Computed values

Calculations on the (001) trirutile ZnTa2O6 surface (4.6 Å slab) with hybrid DFT (HSE06) yield a computed direct gap E_g,dir of 2.317 eV. As measured, bulk ZnTa2O6 (Pbcn) has a band gap of 4.36 eV.
Calculations on the (11-20) RbGeO6I surface in P312 (7.6 Å slab) with DFT (r2SCAN) yield a computed direct gap E_g,dir of 1.450 eV.
Calculations on a free-standing 2D crystal of AsP in P3m1 (4-layer slab) with HSE06+D3(BJ) yield a computed direct gap E_g,dir of 1.503 eV. As measured, bulk AsP (alloy, Cmce) has a band gap of 0.23 eV (FTIR absorption).
Calculations on a free-standing 2D crystal of ordered ZrSe0.5Te1.5 in P-3m1 (2-layer slab) with HISS (remark: doubtful) yield a computed direct gap E_g,dir of 0.207 eV.
Calculations on a free-standing 2D crystal of HfPtS4 in C2/m (1L) with DFT (LDA) yield a computed direct gap E_g,dir of 1.194 eV.
With DFT (PBEsol), we obtain for the (100) BPSe4 surface in I-4 (8.4 Å slab) a computed direct gap E_g,dir of 0.204 eV.
Calculations on a free-standing 2D crystal of SbSeO in C2 (1L) with HLE17 yield a computed direct gap E_g,dir of 1.926 eV.
Calculations on the (11-20) MgBe2Zn2S5 surface in R3m (7.3 Å slab) with N12-SX yield a computed direct gap E_g,dir of 4.288 eV.
Calculations on InGeBr3 in R-3 with DFT (r2SCAN) yield a computed direct gap E_g,dir of 1.837 eV.
Calculations on the (100) surface of Pb2SeTe in Pmn21 (11.1 Å film) with DFT (LDA) (remark: doubtful: the cells may differ in a second way, such as a distortion that only some of them made, so their differences needn't come from the stated change) yield a computed direct gap E_g,dir of 0.743 eV. When bulk PbSe0.5Te0.5 (alloy, Fm-3m) is measured, the band gap is 0.3 eV (300 K, optical gap).
With DFT (PBEsol), we obtain for MgZn2SSe2 in I-4m2 a computed direct gap E_g,dir of 1.829 eV.
With hybrid DFT (HSE06), we obtain for the (11-20) KNaPH surface in P3m1 (12.4 Å slab) a computed direct gap E_g,dir of 1.567 eV.